Computed values

Within DFT-PBE, rock-salt tin monotelluride is found to have an arithmetic mean of the Voigt and Reuss shear moduli of 22.08 GPa, an E$_{VRH}$ of 55.49 GPa, a C11 of 113.2 GPa, a C12 of 0.43 GPa, a C44 of 10.37 GPa and a Voigt-Reuss-Hill Poisson ratio ν$_{VRH}$ of 0.257. When it is measured, the shear modulus is 20.8 GPa (isotropic average of measured elastic constants), the Young's modulus is 51.2 GPa (ultrasonic pulse echo), the C11 is 112.5 GPa (298 K), the C12 is 7.5 GPa (298 K), the C44 is 11.72 GPa (298 K) and the Poisson's ratio is 0.267 (isotropic average of measured elastic constants).
Al$_3$NP$_2$ (space group P3m1, No. 156) was studied in DFT-PBEsol, where its arithmetic mean of the Voigt and Reuss shear moduli equals 47.43 GPa, its E$_{VRH}$ equals 123.3 GPa, its C11 equals 161.9 GPa, its C12 equals 67.88 GPa, its C13 equals 59.40 GPa and its C33 equals 232.7 GPa.
BiNaSe$_2$ (space group R$\bar{3}$m, No. 166) was studied in DFT-PBEsol, where its arithmetic mean of the Voigt and Reuss shear moduli equals 22.19 GPa, its E$_{VRH}$ equals 55.66 GPa, its C11 equals 78.18 GPa, its C12 equals 23.04 GPa and its C13 equals 23.46 GPa.
Within DFT-PBEsol, In$_4$SbP$_3$ (space group P$\bar{4}$3m, No. 215) is found to have an arithmetic mean of the Voigt and Reuss shear moduli of 27.55 GPa, an E$_{VRH}$ of 71.42 GPa, a Γ-point frequency of the computational cell's topmost phonon branch of 295.6 cm⁻¹, a mixing energy relative to InP and InSb in the F$\bar{4}$3m structure of 41.39 meV/atom, a Voigt-Reuss-Hill Poisson ratio ν$_{VRH}$ of 0.296 and an empirical-model Hv of 4.159 GPa.
HgCd$_2$La$_3$ (space group P$\bar{3}$m1, No. 164) was studied in PET-MAD-S 1.6 (machine-learned potential), where its arithmetic mean of the Voigt and Reuss shear moduli equals 12.18 GPa, its E$_{VRH}$ equals 33.74 GPa, its Γ-point frequency of the computational cell's topmost phonon branch equals 102.4 cm⁻¹, its mixing energy relative to LaCd and LaHg in the Pm$\bar{3}$m structure equals -4.756 meV/atom, its Voigt-Reuss-Hill Poisson ratio ν$_{VRH}$ equals 0.385 and its speed of sound (longitudinal, polycrystalline) equals 2.893 km s⁻¹.
rock-salt barium telluride (space group Fm$\bar{3}$m, No. 225) was studied in DFT-PBEsol, where its arithmetic mean of the Voigt and Reuss shear moduli equals 17.79 GPa, its E$_{VRH}$ equals 45.06 GPa, its C11 equals 78.55 GPa, its C12 equals 8.97 GPa, its C44 equals 10.95 GPa and its Voigt-Reuss-Hill Poisson ratio ν$_{VRH}$ equals 0.267.
Within DFT-PBEsol, K$_3$CsCl$_4$ (space group Pm$\bar{3}$m, No. 221) is found to have an arithmetic mean of the Voigt and Reuss shear moduli of 8.58 GPa, an E$_{VRH}$ of 22.06 GPa, a Γ-point frequency of the computational cell's topmost phonon branch of 169.7 cm⁻¹, a mixing energy relative to KCl and CsCl in the Fm$\bar{3}$m structure of 33.66 meV/atom, a Voigt-Reuss-Hill Poisson ratio ν$_{VRH}$ of 0.285 and a speed of sound (longitudinal, polycrystalline) of 3.451 km s⁻¹.
Within DFT-PBEsol, Cd$_2$SrAs$_2$ (space group P$\bar{3}$m1, No. 164) is found to have an arithmetic mean of the Voigt and Reuss shear moduli of 30.83 GPa, an E$_{VRH}$ of 77.67 GPa, a C11 of 106.9 GPa, a C12 of 35.00 GPa and a C13 of 29.89 GPa.
Within PET-OMAD-S (machine-learned potential), D022 TaNi3 (space group I4/mmm) is found to have an arithmetic mean of the Voigt and Reuss shear moduli of 106.9 GPa, an E$_{VRH}$ of 276.8 GPa, a C11 of 325.9 GPa, a C12 of 191.4 GPa, a C13 of 162.8 GPa and a C33 of 335.6 GPa.
Within DFT-PBEsol, zinc(II) selenide (ZnSe) (at 4 GPa) is found to have an arithmetic mean of the Voigt and Reuss shear moduli of 28.25 GPa, an E$_{VRH}$ of 76.17 GPa, a C11 of 105.8 GPa, a C12 of 72.29 GPa and a C44 of 40.06 GPa. In experiments on ZnSe (F-43m) at ambient pressure, the shear modulus is 28.5 GPa (polycrystal), the Young's modulus is 70.3 GPa (polycrystal, CVD) and the C44 is 44.1 GPa (298 K). In experiments on ZnSe (zinc blende, F-43m) at ambient pressure, the C11 is 87.2 GPa and the C12 is 52.4 GPa.
Within DFT-PBEsol, baddeleyite-type titania (space group P2$_1$/c, No. 14) is found to have an arithmetic mean of the Voigt and Reuss shear moduli of 102.5 GPa, an E$_{VRH}$ of 262.2 GPa, a Voigt-Reuss-Hill Poisson ratio ν$_{VRH}$ of 0.279, a speed of sound (longitudinal, polycrystalline) of 8.509 km s⁻¹ and an isotropic aggregate V$_S$ of 4.708 km s⁻¹. When TiO2 (P42/mnm) is measured, the longitudinal speed of sound is 9.26 km/s (Voigt-Reuss-Hill average of measured elastic constants). When TiO2 (rutile, P42/mnm) is measured, the shear modulus is 112.4 GPa (298 K, isotropic average), the Poisson's ratio is 0.27 and the transverse speed of sound is 5.138 km/s (single crystal, 298 K, Hill average from single-crystal constants, ultrasonic pulse). When TiO2 (tetragonal) is measured, the Young's modulus is 283 GPa.
GaAl$_3$Sb$_4$ (space group P$\bar{4}$3m, No. 215) was studied in DFT-PBEsol, where its arithmetic mean of the Voigt and Reuss shear moduli equals 29.35 GPa, its E$_{VRH}$ equals 74.43 GPa, its Γ-point frequency of the computational cell's topmost phonon branch equals 327.8 cm⁻¹, its mixing energy relative to GaSb and AlSb in the F$\bar{4}$3m structure equals 3.067 meV/atom, its Voigt-Reuss-Hill Poisson ratio ν$_{VRH}$ equals 0.268 and its empirical-model Hv equals 4.432 GPa.
TaRuRhTi (space group P4mm) was studied in PET-OMat-S (machine-learned potential), where its arithmetic mean of the Voigt and Reuss shear moduli equals 70.70 GPa, its E$_{VRH}$ equals 191.2 GPa, its C11 equals 334.8 GPa, its C12 equals 137.2 GPa, its C13 equals 166.8 GPa and its C33 equals 323.4 GPa.
SiSn (space group P-6m2) (+0.75% biaxial strain in the (0001) plane) was studied in DFT-PBEsol, where its arithmetic mean of the Voigt and Reuss shear moduli equals 35.32 GPa, its E$_{VRH}$ equals 88.15 GPa, its C11 equals 109.9 GPa, its C12 equals 35.78 GPa, its C13 equals 25.20 GPa and its C33 equals 132.4 GPa.
Within DFT-PBEsol, CdMgTe$_2$ (space group P3m1, No. 156) is found to have an arithmetic mean of the Voigt and Reuss shear moduli of 12.29 GPa, an E$_{VRH}$ of 33.35 GPa, a C11 of 56.56 GPa, a C12 of 32.84 GPa and a C13 of 26.81 GPa.
Ga$_4$SbAs$_3$ (space group P$\bar{4}$3m, No. 215) was studied in DFT-PBEsol, where its arithmetic mean of the Voigt and Reuss shear moduli equals 38.32 GPa, its E$_{VRH}$ equals 95.57 GPa, its C11 equals 98.90 GPa, its C12 equals 45.01 GPa, its C44 equals 48.52 GPa and its Voigt-Reuss-Hill Poisson ratio ν$_{VRH}$ equals 0.247.